We ran GLLB-SC on cuprite (red copper oxide) (+1.6% biaxial strain parallel to (110)) and found that its computed electronic band gap is 0.90 eV. In the lab, unstrained Cu2O (cuprite, Pn-3m) shows a band gap of 2.17 eV.
When KCu₃MnS₄ in P-43m (+1.5% biaxial strain parallel to (001)) is calculated with PW91, the DOS within ~0.2 eV of EF is 0.579 states/eV per atom, the spin polarization around the Fermi energy is 99.99 % and the largest atomic spin magnetic moment is 2.571 μB.
We ran MS2 on ordered CsSnCl₁.₅Br₁.₅ in Pmm2 (-1.2% biaxial strain parallel to (001)) and found that its hole conductivity effective mass (directional harmonic mean) is 0.101 m_0.
We ran DFT (PBEsol) on Pd₃Au₂InSn₂ in Pmm2 and found that its enthalpy of formation is -0.30 eV/atom.
We ran HSE06@PBE on a nanosheet of GeSb₂S₄ (remark: doubtful) and found that its electron affinity (EA) is 5.79 eV.
When cadmium tin diphosphide (CdSnP₂) in R3m (+0.75% axial strain in the [0001] direction) is calculated with DFT (PBE), the atomic volume is 27.1 A^3/atom.
When Cu₂CdSiTe₄ in I-42m is calculated with DFT (PBE) (remark: doubtful: the gap is so narrow that the bands may be inverted), the average electron effective mass is 0.04 m_0.
We ran rSCAN on a sheet of TiSeTe and found that its DOS within ~0.2 eV of EF is 0.362 states/eV per atom.
When PbGeCTe in P3m1 (at the lattice parameters of PbGeCSe) is calculated with rev-vdW-DF2, the mean NN distance is 2.257 Å and the average first-shell bond length around the Te site is 2.703 Å.
When rock-salt stannous telluride (+2% (001) biaxial strain, out-of-plane dimension fixed) is calculated with LAK, the strain-induced change in total energy is 9.217 meV per atom and the mean in-plane stress (negative in compression) is 1.828 GPa.
When MgBiVO₅ in P2₁/c (+1.6% biaxial strain parallel to (001)) is calculated with DFT (PBEsol), the atomic volume is 14.1 A^3/atom.
We ran SevenNet-l3i5 (machine-learned potential) on Ag3Sb in Pmm2 (-0.8% uniaxial strain along [100]) (remark: doubtful: it relaxed to a cell whose proportions differ from the given one's by over 8%) and found that its strain-induced change in total energy is 0.048 meV per atom and its uniaxial stress (tension positive) is -0.095 GPa.
When indium mononitride (InN) (-0.75% biaxial strain parallel to (0001)) is calculated with DFT (PBE), the softest optical mode frequency at q = 0 (negative if unstable) is 82.20 cm⁻¹.
We ran DFT (PBEsol) on In₃ScO₆ in R-3 (50% unlike-species pairs, R-3 ordering) and found that its atomic volume is 12.4 A^3/atom.
We ran DFT (PBE) on Li₃Ag₃PAs in P3m1 (uniaxial [0001] strain of +1%, laterally clamped) and found that its computed electronic band gap is 0.00 eV.
When Au₂AgSn in P-6m2 (+0.8% biaxial strain parallel to (0001)) is calculated with SevenNet-l3i5 (machine-learned potential), the atomic volume is 22.8 A^3/atom.